crystal & space group & theory & result & experiment \\
\hline
Na₂Be₄B₄O₁₁ & P1 & r²SCAN+D3 & ΔH_f -2.71 eV/atom & - \\
V₂Ba₂Te₂O₁₁ & P2₁/m & optB88-vdW & a-axis lattice constant 7.501 Å; b 7.699 Å; lattice parameter c 9.599 Å; lattice parameter β 93.64 deg & - \\
Nb2CAs MAX phase & P63/mmc & vdW-DF2 & elastic tensor component C33 291 GPa; elastic tensor component C44 126 GPa; elastic tensor component C66 87.6 GPa & - \\
D022 Al₃Ta & I4/mmm & PBEsol & atomic volume 15.6 Å3/atom & volume = 15.75 Å³/atom (293 K, diffraction) \\